DFT results

| crystal | space group | theory | formation energy [eV/atom] | lab value |
|---|---|---|---|---|
| anosovite-type tritantalum pentanitride | - | DFT (r2SCAN) | -1.3 | formation enthalpy = -849.8 kJ/mol (powder, high-temperature oxide melt drop solution calorimetry) |
| Ga2Na2GeS6 | Fdd2 | B3LYP | -1.0 | - |
| iridium(IV) selenide (IrSe2) | Pnma | r2SCAN, corrected for spin-orbit coupling | -0.4 | - |
| A15 Nb3Pb | Pm-3n | optB86b-vdW | 0.1 | formation enthalpy = -41.6 kJ/mol (high-temperature direct synthesis calorimetry) |